Task: estimate the PBEsol result for Ag₃SbTe₄ in Pm3̄m, #221.
Answer: atomic volume 25.3 Å³/atom

Q: What does revTPSS give for ordered Ba₀.₅Sr₀.₅ZrO₃ in Pmm2, #25 (remark: doubtful)?
A: The harmonic average of the effective mass of holes over crystal directions is 1.293 mₑ.

Task: estimate the rev-vdW-DF2 result for Pb₃P₂As₄Cl₄ in P3m1, #156 (at 4 GPa).
Answer: calculated band gap 0.00 eV

Task: estimate the Stillinger-Weber (force field) result for Hg4Zn4S7Se in P3m1.
Answer: arithmetic mean of the Voigt and Reuss shear moduli 28.58 GPa, Young's modulus E in the Hill approximation 76.69 GPa, elastic stiffness c11 121.6 GPa, elastic stiffness c12 61.77 GPa, elastic stiffness c13 57.96 GPa and elastic stiffness c33 127.7 GPa

Q: What does PBEsol give for ordered Sr₀.₅Ca₀.₅TaO₃ in Imm2, #44?
A: The atomic volume is 12.6 Å³/atom.

Task: estimate the PBEsol result for Hf₂Ta₃C₅ in R3̄m, #166 (+0.5% uniaxial strain along [1-100]).
Answer: mean lateral strain ε_lat -0.108 %

Task: estimate the PBE result for chalcopyrite CuInS₂ in I4̄2d, #122.
Answer: atomic volume 21.9 Å³/atom
In the lab, CuInS2 (I-42d) shows a volume of 21.04 Å³/atom (diffraction).

Q: What does HSE06 give for Si₃Ge₂C₃ in Cmm2, #35 (-1.5% biaxial strain in the (001) plane)?
A: The calculated band gap is 0.21 eV.